## ZrCrB [P4/nmm]
r2SCAN results
lattice constant a: 3.374 Å
lattice constant c: 6.781 Å
density: 6.629 g/cm³
mean distance to the nearest neighbour: 2.352 Å
shortest distance between two atoms: 2.256 Å

## Ti$_{3}$VC$_{3}$ [Cmcm]
r2SCAN results
lattice constant a: 8.280 Å
lattice constant b: 8.652 Å
lattice constant c: 4.353 Å

## AlSCl [P3m1]
HSE06+D3 results
lattice constant a: 3.624 Å
lattice constant c: 6.315 Å
density: 2.184 g/cm³
mean distance to the nearest neighbour: 2.150 Å
mean distance from S to its 3 nearest neighbours: 2.300 Å
measured: AlSCl (orthorhombic): density = 1.87 g/cm³

## clinopyroxene SrCoGe$_{2}$O$_{6}$
HSE06 results
lattice constant a: 10.28 Å
lattice constant b: 9.289 Å
lattice constant c: 5.508 Å
density: 5.087 g/cm³
mean distance to the nearest neighbour: 1.848 Å
β of the conventional cell: 105.7 °
measured: a = 10.256, b = 9.297, c = 5.47 Å (300 K, neutron powder diffraction, on the paper's own axes)

## Ca$_{4}$Au$_{2}$Ge [R$\bar{3}$m]
r2SCAN results
lattice constant a: 5.067 Å
lattice constant c: 25.14 Å
density: 5.585 g/cm³
mean distance to the nearest neighbour: 3.082 Å
shortest distance between two atoms: 3.067 Å

## Mo6IrPt [Pm-3]
r2SCAN results
lattice constant a: 4.984 Å

## Sr$_{3}$Sn$_{2}$O$_{7}$ [Cmcm], In on the Sr site (5-fold site), sublattice concentration 1/6
r2SCAN results
lattice constant a: 20.51 Å
lattice constant b: 5.792 Å
lattice constant c: 5.718 Å
mean distance from the doped site to its 5 nearest neighbours: 2.470 Å
change in volume per atom: -0.291 %

## HfMoSb [I4/mmm]
r2SCAN results
lattice constant a: 4.369 Å
lattice constant c: 13.26 Å